NbCrMnAl [F-43m] by r²SCAN => net magnetic moment μ 0.75 μB per atom
MgNi2Al9 [I41/amd] by r²SCAN => absolute value of eQV_zz/h at the nickel nucleus 5.13 MHz, highest nuclear quadrupole resonance frequency of nickel 2.58 MHz
alpha-quartz BeF2 [P3121] by HSE06 => calculated E_g^dir 11.05 eV, calculated band gap including spin-orbit coupling 10.91 eV
ZnO [P63mc] by r²SCAN => G 41.6 GPa, E 114 GPa, transverse contraction ratio 0.37, D_calc 5.73 g/cm3, B 150 GPa, universal anisotropy index (5G_V/G_R + K_V/K_R − 6) 0.20; vs experiment: ZnO (hexagonal, P63mc): shear modulus 45 GPa (polycrystal, 293 K); ZnO (wurtzite, P63mc): Young's modulus 124 GPa, Poisson's ratio 0.35 (Voigt average from measured single-crystal stiffnesses), bulk modulus 142.6 GPa (x-ray diffraction under pressure); ZnO (zincite, P63mc): density 5.6 g/cm³
Cs3GaP2 [P21/c] by r²SCAN+rVV10 => conduction-band effective mass 0.40 m_e
KAuPuSe3 [Cmcm] by HSE06 => calculated E_g^dir 0.76 eV
PmZnSbO [P4/nmm] by r²SCAN => electron effective mass in the ab plane 0.14 m_e, effective electron mass in the c direction 2.1 m_e
C13H10CdFNO5 [P-1] by r²SCAN+rVV10 => stiffness matrix element C11 56.2 GPa, stiffness matrix element C12 9.7 GPa, stiffness matrix element C13 10.0 GPa, stiffness matrix element C22 24.8 GPa, stiffness matrix element C23 13.7 GPa, stiffness matrix element C33 15.9 GPa